Computed values

Within r2SCAN, a (001)-oriented C4Hf5O surface in I4/m is found to have a surface energy of 1.79 J m⁻².
In2O7Ti2 in Fd-3m was studied in HSE06, where its calculated electronic band gap equals 2.06 eV.
Within HSEsol, BeHgTe2 in I-42d (non-spin-polarized) is found to have an average volume per atom of 27.1 A^3/atom.
CCu12Ni24 in R-3 (non-spin-polarized) was studied in r2SCAN, where its volumetric mass density equals 9.23 g cm⁻³, its E_coh equals 4.41 eV/atom and its electronic density of states at the Fermi level N(EF) equals 1.511 per eV per atom.
Within r2SCAN, BrNa3O in Pm-3m is found to have a r2SCAN high-frequency relative permittivity of 2.92.
L12 GeMn3 in Pm-3m was studied in r2SCAN, where its volumetric mass density equals 7.13 g cm⁻³, its E_hull (compound itself excluded from the hull) equals 21 meV atom⁻¹ and its electronic density of states at the Fermi level N(EF) equals 0.54 per eV per atom.
Within r2SCAN, a (110)-oriented GaKTe2 surface in I-42d is found to have a VBM depth below vacuum of 4.95 eV.
Cs12F28Ir3Pd in Immm was studied in r2SCAN (remark: the magnetic order is undecided), where its total magnetic moment per atom equals 0.07 μ_B/atom.
HoO3Sc in Pnma was studied in r2SCAN+rVV10, where its formation enthalpy equals -3.95 eV/atom.
CaGe6Rh4 in I-42m was studied in PBEsol, where its formation enthalpy equals -0.60 eV/atom.
Within r2SCAN, a (10-14)-oriented Br6Rb3Sn surface in R-3 is found to have a surface energy of 0.12 J m⁻².
Co8Fe in I4/mmm was studied in r2SCAN, where its calculated electronic band gap equals 0.00 eV.
Within r2SCAN, LaPt2Zn4 in P42/mnm is found to have a calculated electronic band gap of 0.00 eV.
In7TiAs8S32 in I-4 was studied in HSE06, where its calculated electronic band gap equals 1.87 eV.
Within r2SCAN+rVV10, AgAsIn2S2 in I-4m2 is found to have an average volume per atom of 25.5 A^3/atom.
Within r2SCAN, BaO5PtY2 in P4/mbm is found to have a bulk modulus of 150 GPa.
Within r2SCAN, BaMg2O3 in Cmc21 is found to have a calculated smallest valence-to-conduction band separation at the same k-point of 4.32 eV.
CaSc2Te4 in P2/m was studied in r2SCAN+rVV10, where its minimum anti-site pair energy equals 0.73 eV.
Within r2SCAN+rVV10, HoVO4 in I41/amd is found to have a conduction-band effective mass of 1.21 m0.
Within r2SCAN, Mo4Si3V in I4/mcm is found to have an average volume per atom of 13.9 A^3/atom.
Mg5N4Zn in Pmmn (start: r²SCAN) was studied in G0W0 from r2SCAN, where its minimum over k of Ec(k) − Ev(k) in r2SCAN-based G0W0 equals 2.55 eV and its Eg,dir − Eg (G0W0 on r2SCAN) equals 0.11 eV.
a (10-11)-oriented hexagonal close-packed Y surface was studied in r2SCAN, where its work function Φ equals 3.14 eV. When Y (P63/mmc) is measured, the work function is 3.07 eV (thermal work function).
Within r2SCAN+rVV10, alarsite (AlAsO4) is found to have a bulk modulus of 38 GPa. Experiment gives AlAsO4 (P3121) a bulk modulus of 36 GPa (low-quartz type, single crystal, single-crystal X-ray diffraction in diamond-anvil cell).
O8Sn2Te3 in Cmcm was studied in r2SCAN, where its formation enthalpy equals -1.13 eV/atom.
Within G0W0 from r2SCAN (with r2SCAN's spin-orbit coupling added), HfMgO3 in R-3 is found to have a calculated direct bandgap Eg,dir (G0W0 with SOC) of 7.59 eV and a calculated difference between the direct and fundamental band gaps (G0W0+SOC) of 0.00 eV.
Within DD-RSH-CAM with spin-orbit coupling, AgCs2S4V in Fddd is found to have an offset of the lowest direct gap above the band gap calculated with DD-RSH-CAM of 0.32 eV.
AgKS in Pnma was studied in r2SCAN, where its bulk modulus equals 16 GPa.
Within the study of doping limits (r2SCAN, against HSE06's band edges), Lu2O2S in P-3m1 is found to have an n-type doping limit below the CBM of -0.57 eV and a p-type pinning energy relative to the VBM of 0.04 eV.
The (111) surface of MnPt6Cu in Fm-3m was studied in RPBE, where its carbon adsorption energy calculated with the RPBE functional equals 1.89 eV.
KY2AgS4 in Cmcm was studied in r2SCAN+rVV10, where its volumetric mass density equals 3.99 g cm⁻³, its E_hull (compound itself excluded from the hull) equals 26 meV atom⁻¹ and its E_coh equals 4.99 eV/atom.
Within r2SCAN+U, a neutral O vacancy in Mn3Ga2Si3O12 in Ia-3d is found to have a change in net spin moment caused by a single vacancy of 0.00 Bohr magnetons.
Within r2SCAN, Ge15InO56Sc16 in R-3m is found to have an average volume per atom of 10.2 A^3/atom.